NaAlSnSe4 (I-4); r²SCAN (remark: doubtful); mean electron effective mass 0.37 m_e
Y4Ru3In (P4/mmm), fixed Sc4Ru3In cell; GGA-PBEsol; density of states within about 0.2 eV of the Fermi level 0.532 states/eV per atom
LaAuSi (I-4m2); r²SCAN; density of states within about 0.2 eV of the Fermi level 0.581 states/eV per atom; Drude plasma energy (mean over directions) 2.703 eV; Drude plasma energy (in the basal plane) 3.042 eV; Drude plasma energy (along c) 1.846 eV; resistivity times mean free path, ρλ (mean over directions) 25.32 10⁻¹⁶ Ω m²; resistivity times mean free path, ρλ (in the basal plane) 20.29 10⁻¹⁶ Ω m²
GaAsO4 (I-4); SevenNet-0 (machine-learned potential); bulk modulus 22 GPa
YAgS2 (P3m1); SCAN; calculated band gap 2.5 eV
PdNiCuGa (I-4m2); GGA-PBEsol; volume 12 Å³/atom
TiCoGe (P-62m); DFT-LDA (remark: doubtful: the average over energy may be far from the value at the Fermi level itself, and can even change the other way); density of states within about 0.2 eV of the Fermi level 0.819 states/eV per atom
hexagonal FeGe, biaxially strained by +1.5% in the (10-10) plane; HISS; volume 16 Å³/atom; vs measured: unstrained FeGe (P213): volume = 12.89 Å³/atom (diffraction)